DFT results

When Cs2ReF6 in P-3m1, trigonal is calculated with GGA-PBEsol, the calculated energy gap is 1.63 eV.
When Li2SnI4 in P1, triclinic (P1 ordered phase, 62% dissimilar pairs) is calculated with GGA-PBEsol, the electron effective mass is 0.45 m₀.
When Y3AlO6 in R3, rhombohedral is calculated with r²SCAN, the volume per atom is 12.6 Å^3/atom.
When Cd4SSeTe2 in I-42m, tetragonal is calculated with Stillinger-Weber (force field), the lowest zone-centre optic mode frequency (negative when imaginary) is 90.30 cm⁻¹.
We ran GGA-PBEsol on HfScIr2 in Fm-3m, cubic and found that its volume per atom is 16.7 Å^3/atom.
We ran HSE12 on La2YBiTe2 in Imm2, orthorhombic (ε_[001] = -2.4%, uniaxial) and found that its DOS near EF (about ±0.2 eV) is 0.421 states/eV per atom, its strain-induced change in total energy is 3.248 meV per atom and its uniaxial normal stress (compression negative) is -1.337 GPa.
When SnTe2 in P63mc, hexagonal is calculated with rev-vdW-DF2 (remark: doubtful), the DOS near EF (about ±0.2 eV) is 0.588 states/eV per atom.
We ran CHGNet 0.3.0 (machine-learned potential) on Ta2MoO8 in Cmm2, orthorhombic (remark: without LO-TO splitting) and found that its maximum zone-center phonon frequency (no LO-TO splitting) is 860 cm⁻¹.
When monoclinic NaHO in P21/m, monoclinic is calculated with HSE, the elastic-constant Debye temperature TD is 409.4 K.
When Ta2VO6 in P42/mnm, tetragonal (biaxially strained by +1% in the (001) plane) is calculated with HSE (remark: not the ground state), the maximum spin magnetic moment on a single atom is 2.126 μB and the optical transition energy (median) is 6.132 eV.
We ran r²SCAN on Y4Co3Pt in P4/mmm, tetragonal (remark: doubtful) and found that its ΔHf is -0.45 eV per atom.
We ran GAM on CdHg2S3 in Cc, monoclinic (remark: doubtful: the gap is so narrow that the bands may be inverted) and found that its electron effective mass is 0.04 m₀.
When CoAgInBi in Pmn21, orthorhombic is calculated with PBEsol+DMFT, the maximum PM-phase persistent d-shell moment is 0.360 μB, the largest unscreened (instantaneous) d-shell local moment is 1.411 μB and the quasiparticle mass enhancement factor m*/mb is 1.540.
When Ga5Al3Se5S3 in P3m1 (at 1.5 GPa) is calculated with GLLB-SC, the calculated energy gap is 1.67 eV.
When ZrTiPt2Si2 in P-4m2 is calculated with GGA-PBEsol, the bulk modulus B is 174 GPa.
We ran r²SCAN on Ca3Au2Hg2Sb4 in P-3m1, trigonal and found that its cell length a is 4.678 Å, its cell length c is 15.81 Å, its crystal density is 7.774 g cm⁻³ and its nearest-neighbor distance averaged over all atoms is 2.914 Å.
We ran GLLB-SC on Na2SrSe2 in P-3m1, trigonal (biaxially strained by +1% in the (11-20) plane) and found that its electron effective mass is 0.28 m₀.
We ran EAM (force field) on Fe2Pd5Ni3 in C2/m, monoclinic and found that its volume per atom is 13.2 Å^3/atom.
Experimentally, unstrained NbTe2 (C2/m) has a volume of 26.20 Å³/atom (diffraction). When NbTe2 in P63/mmc, hexagonal (biaxially strained by +2% in the (0001) plane) is calculated with r2SCAN+D3(BJ), the volume per atom is 27.1 Å^3/atom.
In the lab, As4S4 (P21/c) shows a formation enthalpy of -138.1 kJ/mol (298.15 K, derived from fluorine bomb calorimetry). When AsS in Fm-3m is calculated with r²SCAN (remark: doubtful: it includes the strain energy of another functional's geometry), the ΔHf is 0.27 eV per atom.
We ran GGA-PBEsol on Ag3SO4F in P-43m, cubic and found that its lowest zone-centre optic mode frequency (negative when imaginary) is 30.84 cm⁻¹, its orientationally averaged electronic relative permittivity εr,∞ is 3.933, its n_avg (long-wavelength limit, mean over directions) is 1.983 and its extraordinary minus ordinary refractive index is 0.000.
When CuYS2 in P-4m2, tetragonal is calculated with DFT-LDA, the direction-averaged hole mass mh (harmonic mean) is 1.290 m₀ and the optical transition energy (median) is 4.035 eV.
When Co2Sn3 in P63/mmc, hexagonal is calculated with r²SCAN, the DOS near EF (about ±0.2 eV) is 0.684 states/eV per atom.
As measured, MnAl (τ, P4/mmm) has an ordered moment of 1.94 μB (for Mn). We ran DFT-LDA on MnAl in Pm-3m, cubic and found that its DOS near EF (about ±0.2 eV) is 1.196 states/eV per atom, its average vF is 2.334 10⁵ m/s, its spin polarization near the Fermi level is -77.24 % and its maximum spin magnetic moment on a single atom is 1.876 μB.